First-principles data

α-PbO2-type magnesium fluoride | r²SCAN | K_0 102 GPa; vs measured: bulk modulus = 69 GPa (α-PbO2 type)
Ac2O2Se (Pnma, No. 62), (102) slab | r²SCAN+rVV10 | γ_surf 1.01 J m⁻²
neodymium nickel platinum oxide Nd2NiPtO6 (P21/c, No. 14) | r²SCAN (remark: 4f moments left out) | total magnetic moment per atom 0.00 Bohr magnetons per atom
CdZnGe2As4 (I-4), (103) surface | r²SCAN | γ_surf 0.69 J m⁻²
FrFe2Cl7 (C2/c) | r²SCAN+U | ρ 3.19 g cm⁻³ | ΔE vs. competing phases 30 meV per atom
niobium chromium arsenide NbCrAs2 (P-3m1, No. 164) | r²SCAN | volume per atom 17.5 Å³ per atom
nickel molybdenum nitride Ni3Mo2N4 (R-3m, No. 166) | r²SCAN | enthalpy of formation -0.17 eV/atom
LiV2F6 (P42/mnm) | r²SCAN+U | enthalpy of formation -3.16 eV/atom
magnesium palladium vanadium oxide MgPdV2O6 (P-1, No. 2) | r²SCAN+U | ρ 4.79 g cm⁻³ | ΔE vs. competing phases 246 meV per atom
AgCo(SeO3)2 (P21/c), transition: Curie | HSE06 fit to orders | MFA Curie temperature from a fit to magnetic orderings calculated with HSE06 141 K | θ_CW (HSE06, fit to magnetic configurations) -87 K | HSE06 spin-wave bandwidth from exchange constants fitted to magnetic orderings 81 meV | spin-wave stiffness D from HSE06 energy mapping 148 meV Å²
YCoRu intermetallic (Imma, No. 74), double counting: fixed, bands: r2scan, kelvin: 600 | r²SCAN+DMFT at 600 K with a fixed double counting | smaller of the magnetic-ion shares of the valence and conduction band edge states in DMFT, taken as 0 when no gap exists or a wide band sets it 0.00 %
rock-salt ZnO (Fm-3m) | GGA-PBEsol | volume per atom 9.7 Å³ per atom; vs measured: ZnO (P63mc): volume = 11.80 Å³/atom (diffraction)
OSe4SnSr3 (Pnma, No. 62) | r²SCAN | total magnetic moment per atom 0.00 Bohr magnetons per atom
vanadium ditelluride (P-3m1, No. 164) | r²SCAN+rVV10 | ρ 6.57 g cm⁻³ | ΔE vs. competing phases 105 meV per atom | cohesive energy of the solid 3.73 eV/atom | DOS at E_F 0.57 per eV per atom
cobalt nickel boride Co4Ni3B3 (P63mc, No. 186) | r²SCAN | volume per atom 9.0 Å³ per atom
YTi3N5 (Cmcm) | r²SCAN | ρ 5.23 g cm⁻³ | ΔE vs. competing phases 19 meV per atom | cohesive energy of the solid 6.45 eV/atom | DOS at E_F 0.02 per eV per atom
beryllium manganese chromium oxide BeMnCrO4 (P21/c, No. 14) | r²SCAN+U | total magnetic moment per atom 0.57 Bohr magnetons per atom
gold aluminum silicide AuAl5Si4 (Amm2, No. 38) | r²SCAN | ρ 3.96 g cm⁻³ | cohesive energy of the solid 4.10 eV/atom | DOS at E_F 0.184 per eV per atom
MgFeAg2 (I4/mmm) | r²SCAN | volume per atom 16.2 Å³ per atom
yttrium titanium antimonide Y4TiSb5 (Pmmn, No. 59) | r²SCAN+rVV10 | ρ 6.01 g cm⁻³ | ΔE vs. competing phases 24 meV per atom | cohesive energy of the solid 4.84 eV/atom | DOS at E_F 0.21 per eV per atom
AsSbSn3 (R-3m, No. 166) | r²SCAN+rVV10 | ρ 6.79 g cm⁻³ | ΔE vs. competing phases 20 meV per atom | cohesive energy of the solid 3.28 eV/atom | DOS at E_F 0.29 per eV per atom
GaB (P1) | r²SCAN | total magnetic moment per atom 0.00 Bohr magnetons per atom
LiHoGe (P-62m) | r²SCAN (remark: 4f moments left out) | total magnetic moment per atom 0.00 Bohr magnetons per atom
neodymium manganese titanium oxide Nd2MnTiO6 (P21/c, No. 14) | r²SCAN | K_0 169 GPa
lithium niobium iron phosphide LiNbFe2P2 (Pmma, No. 51), double counting: fixed, bands: r2scan, kelvin: 600 | r²SCAN+DMFT at 600 K with a fixed double counting, paramagnetic | calculated paramagnetic-phase band gap from dynamical mean-field theory 0.0 eV | largest long-lived local moment along one axis in paramagnetic DMFT 0.70 μB | largest instantaneous local magnetic moment along one axis from DMFT 1.84 μB
scandium cobalt nickel arsenide ScCoNi3As4 (P21/m, No. 11) | r²SCAN+rVV10 | highest magnetic moment on any atom 0.98 μB | magnetization 0.00 T | magnitude of the spin polarisation of the Fermi-level density of states 0.00 % | magnetic energy difference ΔE = E_other − E_FM (lowest-energy other order) -40 meV per magnetic atom
NbFeGe (P4/nmm) | r²SCAN | ρ 8.23 g cm⁻³ | ΔE vs. competing phases -37 meV per atom | cohesive energy of the solid 5.36 eV/atom | DOS at E_F 0.40 per eV per atom
ruthenium copper silicide RuCu3Si3 (P21/m, No. 11) | r²SCAN | ρ 6.75 g cm⁻³ | ΔE vs. competing phases 94 meV per atom | cohesive energy of the solid 4.76 eV/atom | DOS at E_F 0.20 per eV per atom
MgRh3 (Imm2) | r²SCAN+DMFT at 600 K with a fixed double counting, paramagnetic | calculated paramagnetic-phase band gap from dynamical mean-field theory 0.0 eV | mass renormalisation factor within DMFT 1.19 | linear specific-heat coefficient γ (DMFT, per f.u.) 6.3 mJ/(mol K²) | largest instantaneous local magnetic moment along one axis from DMFT 1.21 μB | largest long-lived local moment along one axis in paramagnetic DMFT 0.09 μB
yttrium cobalt vanadium nitride Y2CoVN4 (P21/c, No. 14), without spin polarization | r²SCAN | ρ 5.98 g cm⁻³ | cohesive energy of the solid 5.80 eV/atom | DOS at E_F 0.507 per eV per atom
zirconium molybdenum oxide ZrMoO5 (P-1, No. 2) | r²SCAN+rVV10 | enthalpy of formation -2.79 eV/atom
magnesium rhodium oxide Mg2Rh2O5 (Pbam, No. 55), without spin polarization | r²SCAN+U | volume per atom 10.0 Å³ per atom